Calculated properties

TiMn2Ga (Fm-3m) (+2.4% biaxial strain in the (001) plane) was studied in DFT (r2SCAN) (remark: doubtful; without LO-TO splitting), where its highest zone-center phonon equals 239 cm-1.
Within PBEsol+DMFT, SnTiSe2Te2 (P3m1, No. 156) is found to have a largest lasting moment of a d shell in the paramagnet of 0.100 μB, a largest instantaneous moment of a d shell of 1.491 μB and a mass enhancement of the quasiparticles of 1.062.
Within DFT (PBEsol), AlLaZnIn2 (I-4m2) is found to have a volume of 23.0 Å³/atom.
Al4La (I4/mmm) was studied in DFT (r2SCAN), where its volume equals 21.2 Å³/atom.
Within DFT (PBEsol), Cd3Se2Te (P3m1, No. 156) is found to have a lowest optical phonon at the zone centre (negative if imaginary) of 28.00 cm⁻¹, a mean lattice thermal conductivity at 300 K of 4.798 W/(m K), a lattice thermal conductivity across the c axis at 300 K of 4.839 W/(m K), a lattice thermal conductivity along the c axis at 300 K of 4.717 W/(m K) and a mean lattice thermal conductivity at 300 K with a single isotope of each element of 4.868 W/(m K).
WMoS4 (P-6m2) (-1% uniaxial strain along [11-20]) was studied in GFN1-xTB (tight binding) (remark: doubtful: it relaxed to a cell whose proportions differ from the given one's by over 8%), where its lowest optical phonon at the zone centre (negative if imaginary) equals 22.03 cm⁻¹.
Within HISS, AgTeF6 (Fm-3m, No. 225) (+0.8% isotropic strain within the (111) plane) (remark: without LO-TO splitting) is found to have a highest zone-center phonon of 530 cm-1.
Within DFT (r2SCAN), SrZrF6 (Fm-3m) is found to have a volume of 21.8 Å³/atom.
SnZn3SSe3 (Pmm2, No. 25) was studied in SCAN0, where its calculated smallest direct gap equals 2.451 eV.
MoN (P63/mmc, No. 194) (+2.4% biaxial strain in (10-10), no Poisson relaxation) was studied in DFT (PBEsol), where its lowest optical phonon at the zone centre (negative if imaginary) equals 96.47 cm⁻¹.
Within hybrid DFT (HSE06), LiZrNO (P-6m2) is found to have a calculated band gap of 2.69 eV.
Within hybrid DFT (HSE06), LaYInCd (F-43m) is found to have a formation energy of -0.53 eV/atom.
AlMoPt6 (P4/mmm, No. 123) was studied in PBEsol+DMFT, where its calculated band gap equals 0.00 eV.
Within DFT (r2SCAN), Ti6SeO5 (P-62m) (-1% biaxial strain in the (10-10) plane) is found to have a lattice constant a of 5.097 Å, a lattice constant c of 5.778 Å, a density of 5.749 g/cm³, a mean distance to the nearest neighbour of 2.178 Å, a shortest distance from O to its first shell of neighbours of 2.136 Å and a longest distance from O to its first shell of neighbours of 2.299 Å.
Within HISS+SOC, La3Y3Zn3AlTl2 (Imm2, No. 44) is found to have a calculated band gap of 0.00 eV.
MgBe5S2Te4 (P3m1, No. 156) (ε_[0001] = -1.5%, uniaxial) was studied in PBEsol+D3(BJ), where its energy relative to the unstrained cell equals 1.999 meV/atom and its uniaxial stress, positive in tension equals -2.072 GPa.
Within DFT-LDA, NbRuPd (P63/mmc, No. 194) is found to have a formation energy of -0.20 eV/atom.
Within DFT (r2SCAN), InAl4PAs4 (R3m, No. 160) (ε_[0001] = -0.75%, uniaxial) is found to have a mean transverse strain of 0.157 %.
Within PET-OMAD-S (machine-learned potential), ScGaN2 (Cm) (-2% uniaxial strain along [010]) is found to have a volume of 12.3 Å³/atom.
As measured, Pd (Fm-3m) has a volume of 14.71 Å³/atom (diffraction). face-centered cubic Pd was studied in LAK, where its volume equals 16.4 Å³/atom.
Within DFT (r2SCAN), Ti3Zr3Au2 (R32) is found to have a calculated band gap of 0.00 eV.
Within AM05, Ba2RuInO6 (Fm-3m, No. 225) (remark: not the ground state) is found to have a largest spin moment on one atom of 1.821 μB.
Within r2SCAN+SOC, TaW5Mo2 (I4/mmm, No. 139) is found to have a volume of 16.1 Å³/atom.
BiInS3 (P21/m) was studied in DFT (PBEsol), where its formation energy equals -0.48 eV/atom.